compound, space group, case, theory, remark, volume [Å³ per atom], experiment
cadmium manganese telluride CdMnTe₂, "P4/mmm, #123", -, DFT (PBE), not the ground state, 26.8, -
indium scandium oxide InSc₃O₆, "Pm, #6", -, rev-vdW-DF2, -, 12.7, -
iron nitride Fe₃N, "P6₃22, #182", -, DFT (PBE), -, 10.2, volume = 10.58 Å³/atom (diffraction)
Na2 S6 Te1 V3, "P6̄2m, #189", -, r2SCAN meta-GGA, -, 18.9, -
Nb2AsP, Imm2, +1% uniaxial strain along [100], DFT (PBE), -, 16.9, -
Ge7 Ni8 Si1, "Pm, #6", -, DFT (PBEsol), -, 13.0, -
Ge1 O2 Zn1, "C2/m, #12", at 3 GPa, rev-vdW-DF2, -, 11.6, -
C2 N3 Nb5, "R3̄m, #166", +1% biaxial strain in the (10-10) plane, DFT (PBE), -, 11.2, -
S5 Sb4 Se1, "P2₁/m, #11", -, DFT (PBEsol), -, 24.1, -
O6 Si2 Ti1, "C2, #5", -, SevenNet-l3i5 (machine-learned potential), -, 15.5, -
CoPt4Pd3Si8, Pm, +2.4% uniaxial strain along [100], DFT (PBEsol), -, 14.4, -
Ta2Se5, Cmmm, at 2 GPa, DFT (PBE), -, 27.8, -
monoclinic HfO2, P21/c, -, MACE-MPA-0+D3(BJ) (machine-learned potential), -, 11.6, volume = 11.53 Å³/atom (diffraction)
scandium gallium aluminum nitride ScGaAl₂N₄, "P4̄2m, #111", -, r2SCAN meta-GGA, -, 11.7, -
Sc6InAlN8, P-42m, -, PET-OMAD-S (machine-learned potential), -, 13.8, -
cubic SrSnO₃, -, -, MACE-MPA-0 (machine-learned potential), -, 13.9, SrSnO3 (Pnma): volume = 13.07 Å³/atom (diffraction)